monoclinic Cd$_{2}$K$_{2}$Li$_{2}$SSe$_{3}$ (C2, No. 5) was studied in r²SCAN+D3(BJ), where its mean atomic volume equals 25 A^3/atom.
Within DFT (r2SCAN), La2W4SiGe3C2 (I4mm) is found to have a mean atomic volume of 17 A^3/atom.
Within DFT (r2SCAN), tetragonal rubidium lithium technetium oxide (Rb$_{2}$LiTcO$_{4}$) (I-4, No. 82) is found to have a mean atomic volume of 17 A^3/atom.
hexagonal TiCd$_{2}$ intermetallic (P6/mmm, No. 191) was studied in optB88-vdW, where its mean atomic volume equals 20 A^3/atom.
Within PBEsol+D3(BJ), orthorhombic MgSSeZn (Pmm2, No. 25) is found to have a mean atomic volume of 22 A^3/atom.
Within DFT (r2SCAN), orthorhombic TiMo$_{2}$ intermetallic (Cmmm, No. 65) is found to have a mean atomic volume of 16 A^3/atom.
Within revPBE0, trigonal rubidium scandium manganese chloride (RbScMnCl$_{6}$) (P312, No. 149) is found to have a mean atomic volume of 32 A^3/atom.
CuGeF6 (P-1) (-1% biaxial strain in the (001) plane) was studied in DFT (r2SCAN), where its mean atomic volume equals 12 A^3/atom.
Within PET-MAD-S 1.6+D3(BJ) (machine-learned potential), RbAgPtF6 (P312) is found to have a mean atomic volume of 19 A^3/atom.
WC-type niobium nitride (P-6m2, No. 187) (-3% uniaxial strain along [11-20]) was studied in hybrid DFT (HSE06), where its mean atomic volume equals 10 A^3/atom. In the lab, unstrained NbN (P-6m2) shows a volume of 10.44 Å³/atom (diffraction).
tetragonal NbPdAl intermetallic (I4mm, No. 107) was studied in SevenNet-l3i5 (machine-learned potential), where its mean atomic volume equals 16 A^3/atom.
Within PET-OMat-S (machine-learned potential), CsHS (P21/m) is found to have a mean atomic volume of 32 A^3/atom.
Within DFT (LDA), rhombohedral rubidium tin antimonide (RbSnSb) (R3m, No. 160) is found to have a mean atomic volume of 36 A^3/atom.
trigonal palladium platinum sulfide (Pd$_{3}$PtS$_{8}$) (P-3m1, No. 164) was studied in rVV10, where its mean atomic volume equals 18 A^3/atom.
rhombohedral lead tin telluride (Pb$_{4}$SnTe$_{5}$) (R-3m, No. 166) was studied in hybrid DFT (HSE06), where its mean atomic volume equals 34 A^3/atom.
Within PBEsol+D3, Cs2CdSnBr6 (Fm-3m) is found to have a mean atomic volume of 35 A^3/atom.
Within SevenNet-l3i5 (machine-learned potential), W3Fe (Cmmm) (remark: doubtful: it relaxed to a cell whose proportions differ from the given one's by over 8%) is found to have a mean atomic volume of 14 A^3/atom.
Within hybrid DFT (HSE06), tetragonal VIr intermetallic (I4$_{1}$/amd, No. 141) is found to have a mean atomic volume of 13 A^3/atom. When VIr (P4/mmm) is measured, the volume is 13.79 Å³/atom (diffraction).
Within r²SCAN+rVV10, tetragonal zirconium titanium nickel germanide (ZrTiNi$_{2}$Ge$_{4}$) (P4mm, No. 99) (at 10 GPa) is found to have a mean atomic volume of 14 A^3/atom.
rhombohedral ordered W$_{0.5}$Mo$_{0.5}$O$_{3}$ (R3m, No. 160) (+2% uniaxial strain along [0001]) was studied in DFT (PBEsol), where its mean atomic volume equals 14 A^3/atom.
tetragonal Ti$_{3}$MnFe$_{2}$ intermetallic (P4/mmm, No. 123) was studied in DFT (r2SCAN), where its mean atomic volume equals 13 A^3/atom.
orthorhombic nitrogen (Cmcm, No. 63) was studied in rev-vdW-DF2 (remark: doubtful: two programs disagree under rev-vdW-DF2), where its mean atomic volume equals 21 A^3/atom.
CoSn2 (I4/mcm) (-1.5% uniaxial strain along [110]) was studied in DFT (LDA), where its mean atomic volume equals 17 A^3/atom. In experiments on unstrained CoSn2 (I4/mcm), the volume is 18.42 Å³/atom (diffraction).
Within r²SCAN+D3(BJ), AsF3 (Pna21) (at 4.5 GPa) is found to have a mean atomic volume of 13 A^3/atom.
Within DFT (r2SCAN), tetragonal barium gold oxide (BaAu$_{2}$O$_{2}$) (I4$_{1}$/amd, No. 141) is found to have a mean atomic volume of 19 A^3/atom.
tetragonal CdGa$_{2}$ intermetallic (I4$_{1}$/amd, No. 141) was studied in hybrid DFT (HSE06), where its mean atomic volume equals 21 A^3/atom.
Within DFT (LDA), L10 PtV is found to have a mean atomic volume of 13 A^3/atom. Experimentally, PtV (P4/mmm) has a volume of 14.08 Å³/atom (diffraction).
rhombohedral Hg$_{7}$Se$_{6}$Te (R3m, No. 160) was studied in DFT (r2SCAN), where its mean atomic volume equals 30 A^3/atom.
tetragonal GeSiTi$_{2}$Zr$_{2}$ (P4mm, No. 99) (+2% biaxial strain in the (001) plane) was studied in hybrid DFT (HSE06), where its mean atomic volume equals 18 A^3/atom.
tetragonal cadmium tin telluride (CdSn$_{4}$Te$_{5}$) (I4/mmm, No. 139) was studied in hybrid DFT (HSE06), where its mean atomic volume equals 31 A^3/atom.
Within DFT (r2SCAN), SSeTe₄Zn₆ (I222, no. 23) (under biaxial strain of -1.6% in the (010) plane) is found to have a mean atomic volume of 23 A^3/atom.
tetragonal LaAuGa$_{6}$ intermetallic (P4/mmm, No. 123) (-2% biaxial strain in the (100) plane) was studied in DFT (PBEsol), where its mean atomic volume equals 19 A^3/atom.